Computed values

When monoclinic Mn2Fe3Ni5 (P2/m) is calculated with GGA-PBE, the density of states within about 0.2 eV of the Fermi energy is 0.747 states/eV per atom, the spin polarization ratio near the Fermi energy is -35.34 % and the largest atomic spin magnetic moment is 3.310 μB.
When orthorhombic ScMn2O5 (Cmcm) is calculated with r²SCAN, the largest atomic spin magnetic moment is 3.440 μB.
When trigonal Zn4SSe2Te (P3m1) is calculated with PBE+D3(BJ), the formation enthalpy is -0.6 eV atom⁻¹.
When cubic V3Al (Pm-3n) is calculated with PET-OMAD-S (machine-learned potential) (remark: doubtful: the cell is unstable against strain in DFT), the bulk modulus B is 149 GPa.
When tetragonal ordered Zr0.2Ti0.8N (I4/m) (-2.4% strain applied along the [100] axis) is calculated with PET-MAD-S 1.6 (machine-learned potential), the atomic volume is 10 Å³/atom.
We ran GGA-PBEsol on hexagonal EuYRu4Al6 (P6/mmm) (+2.25% shear deformation between [1-100] and [0001]) and found that its mean nearest-neighbour (NN) spacing is 2.621 Å, its min. Eu–1NN distance is 3.130 Å and its largest Eu–ligand distance in the first coordination shell is 3.403 Å.
Measurements on Mn0.50Zn0.50 (alloy, β1, CsCl type, Pm-3m) find an ordered moment of 3.4 μB (for Mn, canted, total Mn moment, neutron diffraction). When B2 MnZn is calculated with RPBE, the density of states within about 0.4 eV of the Fermi energy is 0.569 states/eV per atom and the largest atomic spin magnetic moment is 3.415 μB.
When cubic YRh3C (Pm-3m) (+1.5% strain applied along the [111] axis) is calculated with GGA-PBEsol, the atomic volume is 14 Å³/atom.
When hexagonal CaHgP (P-62m) is calculated with GGA-PBEsol, the lattice parameter a is 7.429 Å, the cell length c is 4.123 Å, the mass per unit volume is 6.867 g/cm3 and the mean nearest-neighbour (NN) spacing is 2.864 Å.
We ran r2SCAN+rVV10 on MoCu5 (R-3c) and found that its density of states within about 0.4 eV of the Fermi energy is 0.735 states/eV per atom.
In experiments on NaBiS2 (alloy, Fm-3m), the band gap is 1.4 eV (nanostructure, optical absorption). We ran PW91 on rhombohedral sodium bismuth disulfide (NaBiS2) (R-3m) and found that its calculated band-gap energy is 1.5 eV.
When trigonal SnSi5C6 (P3m1) ((10-10) in-plane biaxial strain of +1.5%) is calculated with GGA-PBEsol, the calculated band-gap energy is 0.6 eV.
When monoclinic GeSi6C (Pm) (+0.8% strain applied along the [010] axis) is calculated with GGA-PBEsol, the density of states within about 0.2 eV of the Fermi energy is 0.095 states/eV per atom, the E(ε) − E(0) is 0.410 meV per atom and the σ_uniaxial (tensile > 0) is 1.133 GPa.
When unstrained WO3 (P21/c) is measured, the smallest direct gap is 3.5 eV (direct optical gap, photoelectrochemical). When alpha-tungstia (P4/nmm) ((001) in-plane biaxial strain of -2%) is calculated with GW (G₀W₀@PBE), the calculated minimum vertical band gap is 1.241 eV.
We ran PET-OMat-S (machine-learned potential) on Hf2Ti2N3 (R3m) (remark: without LO-TO splitting) and found that its highest phonon wavenumber at q = 0 (without LO–TO splitting) is 593 cm⁻¹.
When hexagonal ScZnGe (P-62m) is calculated with vdW-DF-C09 (remark: without LO-TO splitting), the highest phonon wavenumber at q = 0 (without LO–TO splitting) is 245 cm⁻¹.